compound & space group & system & observed & theory & result \\
\hline
orthorhombic Nb$_{2}$TaSi$_{6}$ & C222 & - & - & r²SCAN & theoretical band gap 0.00 eV \\
rhombohedral AuCa$_{2}$O$_{2}$Cl & R$\bar{3}$m & biaxial ε$_{∥}$ = -2%, (0001) plane & - & r²SCAN & elastic strain energy 6.313 meV atom⁻¹; mean in-plane stress (negative in compression) -2.732 GPa \\
In4AlP3As2 & Imm2 & - & - & TASK & orientationally averaged effective hole mass (harmonic average) 0.348 m₀ \\
hexagonal MoNb$_{3}$N$_{4}$ & P$\bar{6}$m2 & biaxial ε$_{∥}$ = +1%, (0001) plane & - & rev-vdW-DF2 & average volume per atom 10.6 Å^3/atom \\
tetragonal ordered ScAs$_{0.125}$P$_{0.375}$Sb$_{0.5}$ & I4/mmm & - & - & GGA-PBEsol & average volume per atom 21.6 Å^3/atom \\
Eu2Zn7Al & P-4m2 & - & - & r²SCAN & average volume per atom 19.2 Å^3/atom \\
orthorhombic NiNbSi$_{3}$ & Cmmm & - & - & HSE & ΔE$_{f}$ -0.31 eV atom⁻¹ \\
tetragonal ordered Ta$_{1.5}$Nb$_{0.5}$Mo & I4/mmm & I4/mmm atomic arrangement with 56% mixed pairs & - & rSCAN & density of states N(E) averaged over approximately E$_{F}$ ± 0.4 eV 0.972 states/eV per atom \\
trigonal ZnSiSe & P3m1 & - & - & GGA-PBEsol & lowest zone-center optical phonon frequency (negative if imaginary) 91.83 cm^-1 \\
tetragonal WYO$_{4}$ & I4$_{1}$/a & at 6 gigapascals & - & r²SCAN & density of states N(E) averaged over approximately E$_{F}$ ± 0.4 eV 0.526 states/eV per atom \\
monoclinic Ta$_{2}$GaScO$_{8}$ & Cm & - & - & HSE & mean distance between the scandium site and the 6 closest atoms 2.092 Å \\
half-Heusler ErNiBi & F-43m & - & - & PBEsol+U+SOC & total magnetic moment per atom 0.95 μB per atom \\
monoclinic CrAsS$_{2}$ & C2/m & at the lattice parameters of CrSbS$_{2}$ & - & r²SCAN & theoretical band gap 0.00 eV \\
AlBN2 & Pmm2 & at 2 GPa & - & revTPSS & electron effective mass 0.46 m₀ \\
monoclinic MoNb & C2/m & - & - & HSE & bulk modulus B 231 GPa \\
L12-ordered AgCu$_{3}$ & - & - & - & r2SCAN-L & theoretical band gap 0.00 eV \\
α-PbO2-type SnO2 & Pbcn & - & SnO2 (Pbcn): band gap 3.74 eV (film, optical transmission) & HSE & theoretical direct gap E$_{g}$,dir 3.084 eV; median of the optical transition energies 10.87 eV \\
monoclinic TiTa$_{2}$O$_{6}$ & C2/m & C2/m atomic arrangement with 33% mixed pairs & - & GGA-PBEsol & total magnetic moment per atom 0.04 μB per atom \\
tetragonal CrCs$_{2}$ClBr$_{5}$ & I4mm & - & - & PET-OMat-S (machine-learned potential) & ΔE$_{f}$ -1.38 eV atom⁻¹ \\
trigonal Pd$_{2}$ZrO$_{6}$ & P$\bar{3}$1m & - & - & vdW-DF & elastic Debye temperature θ$_{D}$ 527.2 K \\
CoNiAl & I4mm & - & - & MACE-MPA-0 (machine-learned potential) & C$_{44}$ 129.7 GPa; Poisson's ratio ν$_{H}$ in the Hill approximation 0.316; longitudinal acoustic velocity (polycrystalline average) 5.993 km/s; transverse elastic wave velocity in the polycrystal 3.108 km/s; elastic Debye temperature θ$_{D}$ 458.2 K \\
Ca2RuSbO6 & C2/m & - & - & HSE & largest on-site spin moment 0.844 Bohr magnetons \\
Pb6Se5Te & P-3m1 & - & - & r²SCAN & ΔE$_{f}$ -0.65 eV atom⁻¹ \\
orthorhombic HfK$_{2}$HF$_{5}$ & Amm2 & at 8 gigapascals & - & PET-OMat-S (machine-learned potential) & average volume per atom 12.4 Å^3/atom \\